rock-salt CaO (Fm-3m), +0.8% uniaxial strain along [111] / PBEsol / CBM effective mass: 0.55 m0; vs experiment: unstrained CaO (phase not stated): electron mass = 0.68 m_e (700 to 800 K, polaron, Hall mobility)
In$_2$AlN$_3$ (P3m1), lattice parameters set to Ga$_2$AlN$_3$ values / PBEsol / CBM effective mass: 0.14 m0
Ga$_2$InN$_3$ (P3m1) / LDA / CBM effective mass: 0.10 m0
KTaO$_3$ (Pm$\bar{3}$m), pressurized to 15 GPa / PBEsol / CBM effective mass: 0.37 m0; vs experiment: KTaO3 (perovskite, Pm-3m) at ambient pressure: electron mass = 0.8 m_e (density-of-states, Seebeck coefficient)
CsAu (Pm$\bar{3}$m), +2.4% biaxial strain in (110), no Poisson relaxation / TASK (remark: doubtful) / CBM effective mass: 0.29 m0
GaBP$_2$ (P$\bar{4}$m2) / PBE+D3(BJ) / CBM effective mass: 0.25 m0
matlockite-type BaFCl / AM05 / CBM effective mass: 0.56 m0
CsBiSe$_2$ (R$\bar{3}$m), lattice parameters set to TlBiSe$_2$ values / LDA / CBM effective mass: 0.15 m0
wurtzite ZnO, (0001) in-plane biaxial strain of +1.2% / r2SCAN / CBM effective mass: 0.19 m0; vs experiment: unstrained ZnO (P63mc): electron mass = 0.24 mₑ
zinc-blende InP (F$\bar{4}$3m), [110] axis strained uniaxially by +2.4% / PBEsol / CBM effective mass: 0.04 m0; vs experiment: unstrained InP (zincblende, F-43m): electron mass = 0.075 m_e (298 K)
B3 AlP / r2SCAN / CBM effective mass: 0.32 m0
rock-salt NaCl / LDA / CBM effective mass: 0.38 m0
ordered Mg$_{0.75}$Zn$_{0.25}$F$_2$ (Immm) / PBEsol / CBM effective mass: 0.52 m0
NaInO$_2$ (R$\bar{3}$m), [0001] axis strained uniaxially by +1% / PBEsol+D3(BJ) / CBM effective mass: 0.27 m0
ordered In$_{0.5}$Al$_{0.5}$N (P3m1) / LDA / CBM effective mass: 0.16 m0
Sc2GaN3 (I4/mmm) / LDA (remark: doubtful: the gap is so narrow that the bands may be inverted) / CBM effective mass: 0.22 m0
cubic BaF$_2$ (Fm$\bar{3}$m) / PBEsol / CBM effective mass: 0.48 m0
YAlN2 (P3m1), -1.5% biaxial strain in the (0001) plane / LDA / CBM effective mass: 0.27 m0
NaNGeO (R3m) / r2SCAN / CBM effective mass: 0.37 m0
ordered Sc$_{0.5}$Al$_{0.5}$N (P3m1) / PBE / CBM effective mass: 1.08 m0
LiBaAs (P$\bar{6}$m2), pressurized to 0.5 GPa / r2SCAN / CBM effective mass: 0.20 m0
Tl2NaRhF6 (Fm-3m) / LDA (VWN) / CBM effective mass: 0.87 m0
NaH (Fm-3m) / WC / CBM effective mass: 0.47 m0
B4 MgSe / PBE / CBM effective mass: 0.20 m0
ordered Ga$_{0.5}$Al$_{0.5}$N (R3m) / PBE / CBM effective mass: 0.23 m0
zinc-blende BP (F$\bar{4}$3m), (111) in-plane biaxial strain of -4.5% / PBE+D3(BJ) / CBM effective mass: 0.37 m0; vs experiment: unstrained BP (zincblende, F-43m): electron mass = 0.67 m_e (300 K)
AlPSe4 (I-4) / vdW-DF-C09 / CBM effective mass: 0.52 m0
wurtzite ZnS (P63mc) / GLLB-SC / CBM effective mass: 0.21 m0; vs experiment: electron mass = 0.28 m_e (experimental value quoted from Madelung's 1992 compilation)
dolomite CaMgC2O6 (R-3), at 3 GPa / PBEsol / CBM effective mass: 2.09 m0
antifluorite Na$_2$Te / PBE / CBM effective mass: 0.21 m0
LiF (Fm-3m), +1% biaxial strain in the (111) plane / PBEsol (remark: doubtful) / CBM effective mass: 0.92 m0
zinc-blende CdTe (F-43m) / PBE / CBM effective mass: 0.05 m0; vs experiment: electron mass = 0.1 m_e (zincblende, 300 K)